DFT results

r²SCAN predicts that zircon-type lutetium vanadate (+4.5% [001] uniaxial strain) (remark: without LO-TO splitting) has a top zone-centre optical mode of 911 cm^-1. Experiment gives unstrained LuVO4 (I41/amd) a highest zone-centre phonon of 901 cm⁻¹ (Raman).

PET-MAD-S 1.6 (machine-learned potential) predicts that MoTiSe₄ (No. 74) (remark: without LO-TO splitting) has a top zone-centre optical mode of 307 cm^-1.

vdW-DF2 gives AuCoSb₄ (No. 12) a heat of formation of 0.36 eV atom⁻¹.

Stillinger-Weber (force field) gives ordered ZnS₀.₅Te₀.₅ (No. 160) (+0.75% [0001] uniaxial strain) a strain-induced change in total energy of 0.406 meV atom⁻¹ and a uniaxial stress (tension positive) of 0.710 GPa.